Task: estimate the LDA result for Al2Cu (space group P-3m1, no. 164) (under biaxial strain of +1% in the (0001) plane) (remark: doubtful).
Answer: strain energy per atom 1.701 meV atom⁻¹

Task: estimate the PBEsol result for ordered PbZr0.5Ti0.5O3 (space group Pmm2, no. 25).
Answer: atomic volume 14 Å³ per atom

Q: What does PBEsol give for MoRe6Co (space group P-6m2, no. 187) (under biaxial strain of +1% in the (11-20) plane)?
A: The atomic volume is 14 Å³ per atom.

Q: What does SevenNet-l3i5 (machine-learned potential) give for hcp Cu (remark: without LO-TO splitting)?
A: The highest Γ-point phonon frequency is 269 cm-1.

Q: What does LDA give for BaSnS2 (space group P21/c) (+3% biaxial strain in the (010) plane)?
A: The atomic volume is 28 Å³ per atom.
When unstrained BaSnS2 (P21/c) is measured, the volume is 28.57 Å³/atom (diffraction).

Q: What does PBE give for WZrC2 (space group P3m1, no. 156)?
A: The calculated band-gap energy is 0.0 eV.

Q: What does vdW-DF-cx give for a 2D sheet of ordered W0.5Mo0.5Te2 (+6% uniaxial strain along the shortest lattice vector)?
A: The ionization potential is 5.0 eV.

Q: What does PET-OMAD-S (machine-learned potential) give for TiSiC2 (space group P6_3mc, no. 186) (in the unit cell of HfSiC2)?
A: The Voigt–Reuss–Hill shear modulus is 76.56 GPa, the E_VRH is 187.5 GPa, the second-order elastic constant C11 is 236.0 GPa, the second-order elastic constant C12 is 43.61 GPa, the second-order elastic constant C13 is 62.05 GPa and the second-order elastic constant C33 is 213.4 GPa.

Task: estimate the PBEsol result for HfVN2 (space group P4/mmm) (spins alternating (100) planes).
Answer: atomic volume 10 Å³ per atom

Q: What does PBE give for Bi2RuFeO6 (space group R3, no. 146) (uniaxial [0001] strain of -3%)?
A: The atomic volume is 13 Å³ per atom.

Q: What does SevenNet-0 (machine-learned potential) give for CoAgCu6 (space group P4/mmm, no. 123) (under biaxial strain of -1% in the (001) plane)?
A: The atomic volume is 12 Å³ per atom.

Task: estimate the PBEsol result for Cs2NaBiBr6 (space group Fm-3m, no. 225).
Answer: hole effective mass (harmonic mean over directions) 1.841 m₀

Q: What does r²SCAN give for ZrCo6Ge3Si3 (space group P-6m2, no. 187) (uniaxial [1-100] strain of +1.6%)?
A: The atomic volume is 12 Å³ per atom.

Q: What does PBE give for InGaTe3 (space group Cc, no. 9)?
A: The D_calc is 5.334 g/cm³, the average distance from each atom to its closest neighbor is 2.692 Å, the unit-cell parameter a is 13.29 Å, the b is 7.633 Å, the lattice parameter c is 8.274 Å and the lattice parameter β (conventional cell) is 122.6 °.

Task: estimate the PET-OMat-S (machine-learned potential) result for Fe2Co4GePb (space group P4/mmm, no. 123).
Answer: bulk elastic modulus 145 GPa

Q: What does PBE+D3(BJ) give for ordered W0.5Mo0.5PCl (space group P-6m2, no. 187)?
A: The near-Fermi-level density of states (DOS, window half-width ≈ 0.2 eV) is 0.734 states/eV per atom.

Q: What does PW91 give for a 2D sheet of HfSe2?
A: The ionization potential is 5.7 eV.

Task: estimate the PBE+D3 result for NaTlSb2Se4 (space group C2/m, no. 12).
Answer: calculated minimum direct energy gap 0.758 eV

Task: estimate the r²SCAN result for MnAu2 (space group I4/mmm) (+3% biaxial strain in the (001) plane).
Answer: net magnetization 1.4 Bohr magnetons per atom
Experiment gives unstrained MnAu2 (I4/mmm) a saturation moment per atom of 1.16 μB (in a saturating field, field-induced ferromagnetic state, above 20 kOe).

Task: estimate the PBEsol result for inverse trirutile Cr2WO6 (space group P42/mnm) (spins alternating (100) planes).
Answer: near-Fermi-level density of states (DOS, window half-width ≈ 0.4 eV) 0.202 states/eV per atom, largest on-site spin moment 2.547 Bohr magnetons and energy relative to the FM-initialized state -7.71 meV per Cr atom
When Cr2WO6 (P42/mnm) is measured, the ordered moment is 2.14 μB (for Cr, 4.2 K).

Task: estimate the PBE result for ilmenite CdSnO3 (space group R-3) (remark: doubtful: it includes the strain energy of another functional's geometry).
Answer: E_form -1.3 eV per atom

Task: estimate the PBE result for Zr3Si3N8 (space group R3, no. 146) (uniaxial [0001] strain of -1%).
Answer: electron effective mass m* 0.96 m₀

Task: estimate the PET-OMat-S (machine-learned potential) result for CaAl2 (space group Fd-3m, no. 227) (in the unit cell of CaIr2).
Answer: bulk elastic modulus 100 GPa

Task: estimate the MACE-MPA-0 (machine-learned potential) result for CuAlSn2O6 (space group Pmm2).
Answer: lowest q = 0 optical phonon frequency ν_opt (minus sign if imaginary) -159.1 cm-1